Calculated properties

MgZnO2 (space group P-4m2), (100) surface, 8.1 Å film by HSE → calculated direct band gap 3.594 eV [lab value: MgZnO2 (alloy, P63mc): band gap 4.5 eV (film)]
(110)-oriented ZrTiPd₂ surface (space group P4/mmm), thickness t = 10.8 Å by r2SCAN-L (remark: doubtful: it includes the strain energy of another functional's geometry) → specific surface energy 1.52 J m-2